When Rb₂PtCl₄ [P4/mmm] is calculated with r²SCAN+rVV10, the atomic volume is 31.1 Å³/atom.
We ran HSE on PbAs₂O₆ [P3̄1m] and found that its computed electronic band gap is 3.86 eV.
When Mg₃SbAs [R3̄] is calculated with r²SCAN with independent particles and r²SCAN's gap, the high-frequency dielectric constant ε∞ in the independent-particle approximation is 9.61 and the variation of the optical absorption onset with polarisation is 0.20 eV.
We ran r²SCAN on CsCo₂P₂ [I4/mmm] (remark: the magnetic order is undecided) and found that its net magnetic moment μ is 0.00 μB/atom.
When NaWO₂N [P2₁2₁2₁] is calculated with r²SCAN+rVV10, the static dielectric constant is 55.2.
We ran r²SCAN on CsCuO [Cmcm] and found that its clamped-ion permittivity ε∞ computed with the r2SCAN functional is 3.81.
When Ba₂Ru₂Ge [Immm] (wavelength: 633, thickness: 10) is calculated with PBEsol, for the best-conducting or the mean polarisation, the lowest plasmon energy for the electric field along the most conductive direction or averaged over directions is 10.41 eV.
When ThNCl [R-3m] is calculated with the Bethe-Salpeter equation (on r²SCAN's bands), the BSE-calculated electron–hole binding energy of the lowest-lying spin-singlet exciton is 0.583 eV and the singlet–triplet energy gap ΔEST is 49.9 meV.
We ran r²SCAN on RhTeCl [C2/m] and found that its effective mass of electrons is 0.54 m0.
We ran r²SCAN on Sr₃UO₆ [R3] and found that its density is 5.96 g/cm^3, its energy relative to the most stable decomposition products is 31 meV per atom and its cohesive energy per atom is 6.11 eV/atom.
When Ag₂CO₃ [P2₁/m] is calculated with a calculation of effective masses (r²SCAN on HSE06's structure, without spin-orbit coupling) (remark: or more), the hole effective mass in the heaviest direction is 50 m0.
When AgZn₂InSe₄ [I4̄2m] is calculated with r²SCAN, the atomic volume is 25.3 Å³/atom.
We ran r²SCAN+rVV10 on Tl₂WO₄ [P3̄m1] and found that its computed minimum direct band gap is 3.60 eV.
When KPtGe [Pnma] is calculated with r²SCAN, for the best-conducting or the mean polarisation, the lowest plasmon energy for the electric field along the most conductive direction or averaged over directions is 12.12 eV.
In experiments on Ag2S (monoclinic phase I (distorted anti-PbCl2 type), P21/c), the band gap is 0.9 eV (synchrotron IR transmission). In experiments on Ag2S (α, monoclinic, P21/c), the density is 7.3 g/cm³. When Ag2S [Cmcm] is calculated with HSE, the computed minimum direct band gap is 1.89 eV and the density is 6.13 g/cm^3.
We ran rev-vdW-DF2 on K₃H₂(OH) [Cm] and found that its atomic volume is 18.8 Å³/atom.
When Mn3As2 (C2/m) is measured, the net moment is 0.198 μB/atom (in a field of 10 kOe, at a low temperature, by magnetometry, on a powder). When Mn3As2 [P-3m1] is calculated with r²SCAN, the net magnetic moment μ is 0.00 μB/atom.
We ran r²SCAN on Na₂ZnGeS₄ [I4̄] and found that its optical permittivity ε_opt is 4.32, its minimum optical phonon frequency at q = 0 is 83 1/cm, its top of the phonon spectrum at Γ with the LO–TO correction applied is 422 1/cm and its mean wavenumber of the polar vibrational modes is 142 1/cm.
When SrPt2Ga2 [I4/mmm] is calculated with r²SCAN, from the optical spectrum, the intraband plasma frequency is 6.09 eV.
Experimentally, CsPbF3 (Pm-3m) has a refractive index of 1.599 (powder, at 589 nm, grain immersion). We ran r²SCAN, of the electrons alone, at long wavelengths on CsPbF3 [R3c] and found that its optical birefringence is 0.005 and its index of refraction is 1.683.
When C15 TaV2 [Fd-3m] is calculated with GGA-PBEsol, the net magnetic moment μ is 0.00 μB/atom.
We ran r²SCAN on Ag₂HgI₄ [P2₁] and found that its formation energy from the elements is -0.32 eV/atom.
In experiments on KSn(SO4)F (P-1), the volume is 16.49 Å³/atom (diffraction). We ran r²SCAN+rVV10 on KSn(SO₄)F [P1̄] and found that its atomic volume is 15.8 Å³/atom.
We ran r²SCAN on Li₃AlAs₂ [Ibam] and found that its formation energy from the elements is -0.76 eV/atom.